First-principles data

Ir3Rb2CsS6 (space group Cm) by DD-RSH-CAM → computed band gap 2.7 eV
KMgAuSe2 (space group P2/c) by DFT-r2SCAN → computed band gap 2.5 eV
AlGa2P3 (space group I-4m2), +1% equibiaxial strain in (001) by DFT-HSE06 → computed band gap 2.2 eV
PtSeTe (space group P-3m1) by optB88-vdW → computed band gap 0.0 eV
vanadium diboride (VB2) (space group R-3m), +1.6% [0001] uniaxial strain, lateral dimensions fixed by DFT-PBEsol → computed band gap 0.0 eV [expt.: unstrained VB2 (P6/mmm): band gap 0 eV (a metal, no gap)]
CdCuAgGeSe3S (space group P1) by DFT-HSE06 → computed band gap 1.0 eV
NiAs-type BeTe (space group P63/mmc) by HSE12 → computed band gap 0.0 eV [expt.: BeTe (zinc blende, F-43m): band gap 2.8 eV (300 K, indirect, optical reflection)]
SrCaBr2 (space group R-3m), -3% uniaxial strain along [1-100] by DFT-r2SCAN → computed band gap 0.0 eV
PtCaTe (space group I4_1md) by WC → computed band gap 0.0 eV
AuNiZn4 (space group P4/mmm) by PBEsol+SOC → computed band gap 0.0 eV
Pt5Ge (space group P-1) by optB88-vdW → computed band gap 0.0 eV
Ag3RbTe2 (space group P-3m1), (0001) plane strained biaxially by +1.6%, remaining dimensions unchanged by DFT-HSE06 → computed band gap 2.5 eV
rhombohedral aluminum carbide, uniaxial strain ∥ [11-20]: +1.2% by DFT-HSE06 → computed band gap 2.0 eV [expt.: unstrained Al4C3 (R-3m): band gap 2.3 eV (single crystal, optical absorption)]
orthorhombic bismuth sulfide, [010], [100] shear strain component = +1.2% by DD-RSH-CAM → computed band gap 2.1 eV [expt.: unstrained Bi2S3 (orthorhombic, Pnma): band gap 1.25 eV]
NaBaAgSnS4 (space group I-4), at 1 GPa by DD-PBE0+SOC → computed band gap 2.5 eV
ZnCaGe (space group P6_3/mmc) by DFT-HSE06 → computed band gap 0.0 eV